Calculated properties

In the lab, unstrained CaTiO3 (orthorhombic perovskite, Pnma) shows a smallest direct gap of 3.5 eV (Gamma-Gamma, approximate).
Q: What does AM05 give for orthorhombic calcium titanate [Pnma] (+1% axial strain along [001] at fixed cross-section)?
A: The computed smallest direct gap is 2.365 eV.

Task: estimate the r2SCAN0 result for HgZnTe2 [P-4m2].
Answer: computed smallest direct gap 1.836 eV

Task: estimate the B3LYP result for tetragonal LiCuGa<sub>2</sub>Se<sub>4</sub> [I-4].
Answer: computed smallest direct gap 2.413 eV

Q: What does r2SCAN+rVV10 give for a 2D sheet of BiSbTe<sub>3</sub> (biaxial strain ε<sub>∥</sub> = +1.6%)?
A: The computed smallest direct gap is 1.092 eV.

Q: What does PBEsol0 give for tetragonal Ba<sub>2</sub>ZrTiO<sub>6</sub> [P4/mmm] (ε_[001] = +2%, uniaxial)?
A: The computed smallest direct gap is 4.131 eV.

Measurements on unstrained BaTiO3 (tetragonal, P4mm) find a smallest direct gap of 3.05 eV (single crystal, 298 K, from k^2 extrapolation, optical absorption edge).
Task: estimate the HSE06 result for BaTiO3 [Amm2] (+1.2% biaxial strain in the (100) plane).
Answer: computed smallest direct gap 4.618 eV

Task: estimate the HSE06@PBE result for SnSiO4 [Pmmm] (at 20 GPa).
Answer: computed smallest direct gap 4.311 eV

Q: What does PBE give for HfZr2TiO8 [P-42m] (-0.75% biaxial strain in the (001) plane)?
A: The computed smallest direct gap is 3.393 eV.

Experiment gives unstrained InGaO3 (β-Ga2O3 type, C2/m) a band gap of 3.3 eV (approximate).
Q: What does HSE06@PBE give for rhombohedral InGaO<sub>3</sub> [R32] (-1.2% (0001) biaxial strain)?
A: The computed smallest direct gap is 3.105 eV.

Q: What does mBJ give for Ge2Si5 [Cm]?
A: The computed smallest direct gap is 1.321 eV.

Experimentally, unstrained HfO2 (phase not stated) has a smallest direct gap of 5.9 eV.
Q: What does HSE06@PBE give for HfO2 [P42/nmc] (+1.5% uniaxial strain along [100])?
A: The computed smallest direct gap is 6.449 eV.

Q: What does HSE06@PBE give for orthorhombic AgInSeS [I2<sub>1</sub>2<sub>1</sub>2<sub>1</sub>]?
A: The computed smallest direct gap is 1.047 eV.

Q: What does SCAN give for trigonal CsTlBr<sub>2</sub> [P-3m1]?
A: The computed smallest direct gap is 3.595 eV.

When unstrained ScNbO4 (monoclinic wolframite-type, P2/c) is measured, the band gap is 4.8 eV (powder, UV-vis diffuse reflectance).
Task: estimate the AM05 result for tetragonal scandium niobate [P-4m2] (fixed YNbO<sub>4</sub> cell).
Answer: computed smallest direct gap 2.046 eV

Task: estimate the HSE06@PBE result for orthorhombic Bi<sub>4</sub>O<sub>4</sub>Cl<sub>3</sub>Br [Amm2].
Answer: computed smallest direct gap 3.430 eV

Q: What does HSE06 give for rhombohedral ordered In<sub>0.5</sub>Ga<sub>0.5</sub>Se [R3m] (at 2 GPa)?
A: The computed smallest direct gap is 1.260 eV.